DFT results

ordered In0.2Ga0.6Al0.2As (C2, #5), C2-ordered, unlike-pair fraction 50% by DFT-PBEsol → electron effective mass 0.03 m₀
Ca2MnVO5 (Ima2, #46) by PBE+U → largest on-site spin moment 4.100 Bohr magnetons
ordered Sn0.25Si0.25Ge0.5 (P3m1, #156) by B3PW91 (remark: doubtful: the step to a band edge, which was taken from another method's bands, may not hold here) → calculated Eg 0.00 eV
GeAs2STe3, two-dimensional (2D) nanosheet by DFT-PBE (remark: doubtful) → ionization potential (IP) 4.77 eV
NaCrSe2 (C2/m), at 2 GPa by DFT-PBE (remark: not the ground state) → longest Na–neighbour distance in the first coordination sphere 2.939 Å, volumetric change -3.818 %
ordered AlSe0.5S0.5 (P-6m2, #187) by PBE+D3(BJ) → calculated Eg 1.28 eV
lithium zirconium nitride (P-3m1, #164), under uniaxial strain of +1.5% in the [11-20] direction by DFT (LDA) → calculated direct gap Eg,dir 2.363 eV
trigonal tellurium (P3221, #154) by PBEsol+D3(BJ) → average volume per atom 30.0 Å³ per atom [measured: volume 33.94 Å³/atom (diffraction)]
zinc metasilicate (Ibam, #72), input symmetry Ibam, SG 72 by DFT-PBE → G_Hill 30.03 GPa, polycrystalline Young's modulus (Hill) 83.37 GPa, ν_VRH 0.388, longitudinal sound speed in the polycrystalline material 7.086 km/s, transverse sound velocity vt of the polycrystalline aggregate 3.032 km/s
tetragonal LiH2N by DFT-PBEsol → reciprocal of the direction-averaged inverse hole effective mass 3.887 m₀
AlInO3 (R3c, #161), biaxial ε∥ = -1.6%, (0001) plane by HSE06@PBE → calculated Eg 4.19 eV
TiFe (Pm-3m), at 8 GPa by LAK (remark: doubtful) → average DOS within approximately ±0.2 eV of the Fermi level 0.176 states/eV per atom
A-type lanthanum sesquioxide by AM05 → second-order elastic constant C33 132.2 GPa, second-order elastic constant C44 69.13 GPa, ν_VRH 0.318, longitudinal sound speed in the polycrystalline material 5.278 km/s, transverse sound velocity vt of the polycrystalline aggregate 2.724 km/s, θD^el 359.1 K [measured: Debye temperature 433 K]
Li5V2Fe5O12 (C2) by PBE+U → largest on-site spin moment 4.260 Bohr magnetons
indium mononitride by DFT-PBEsol → average volume per atom 15.5 Å³ per atom [measured: volume 15.39 Å³/atom (diffraction)]
ordered W0.5Mo0.5STe (P-6m2, #187) by DFT (LDA) → average volume per atom 20.4 Å³ per atom